Computed values

Experimentally, unstrained NbNi2Al (Fm-3m) has an electron–phonon coupling constant of 0.52 (by McMillan's formula, McMillan formula).
Q: What does r2SCAN give for NbNi2Al in P4/mmm, #123 (on the lattice of NbPd2Al)?
A: The basal-plane ρe-ph at 300 K is 22.89 micro-ohm cm, the 300 K lattice-scattering resistivity along c is 35.61 micro-ohm cm, the electron-phonon mass enhancement parameter λ is 0.580 and the electron mean free path at 300 K is 4.124 nm.

Q: What does PBEsol give for Pt6InGe in I-42m, #121 (remark: doubtful)?
A: The basal-plane ρe-ph at 300 K is 46.43 micro-ohm cm, the 300 K lattice-scattering resistivity along c is 52.35 micro-ohm cm, the electron-phonon mass enhancement parameter λ is 0.409 and the electron mean free path at 300 K is 4.525 nm.